Task: estimate the DFT (r2SCAN) result for tetragonal InKTe<sub>2</sub> [I4/mcm].
Answer: volumetric mass density 4.82 g/cm³, energy above the lowest-energy combination of other phases -74 meV per atom and cohesive energy per atom 2.84 eV per atom

Q: What does DFT (r2SCAN) give for monoclinic Ta<sub>36</sub>CaBa<sub>5</sub>O<sub>96</sub> [C2]?
A: The formation energy is -3.16 eV per atom.

Q: What does DFT (r2SCAN) give for orthorhombic Ti<sub>5</sub>Ge<sub>4</sub> [Pnma]?
A: The elongation of the Wulff polyhedron is 1.01, the equilibrium crystal shape (ECS) flatness is 1.04, the proportion of the equilibrium particle surface occupied by the dominant facet type is 17 %, the weighted surface energy of the Wulff shape is 1.786 J/m2, the 5 nm particle formation energy is -0.515 eV per atom and the sphericity (Wulff construction) is 0.97.

Q: What does DFT (r2SCAN) give for monoclinic In<sub>3</sub>TlS<sub>5</sub> [C2/m]?
A: The formation energy is -0.74 eV per atom.

Q: What does r2SCAN+U give for monoclinic Mn<sub>2</sub>Ge<sub>3</sub>O<sub>8</sub> [C2/m]?
A: The total magnetic moment per atom is 0.00 μB per atom.

Q: What does DFT (r2SCAN) give for monoclinic Cd<sub>3</sub>Li<sub>2</sub>O<sub>4</sub> [C2/m]?
A: The total magnetic moment per atom is 0.00 μB per atom.

Task: estimate the hybrid DFT (HSE06) result for orthorhombic Ba<sub>3</sub>GeO [Pnma].
Answer: calculated band-gap energy 0.58 eV
As measured, it has a band gap of 0.58 eV (orthorhombic inverse perovskite, ceramic, 300 K, diffuse reflectance).

Q: What does HSE06, as a correction to r2SCAN+rVV10 give for a rhombohedral Bi<sub>2</sub>Te<sub>3</sub>(0001) slab [R-3m]?
A: The HSE06 E<sub>vac</sub> − E<sub>VBM</sub> at the most stable surface is 4.86 eV and the depth of the HSE06 conduction band minimum below the vacuum level is 4.23 eV.
In the lab, Bi2Te3 (R-3m) shows an ionisation energy of 5.3 eV (photoemission threshold) and an electron affinity of 5.2 eV.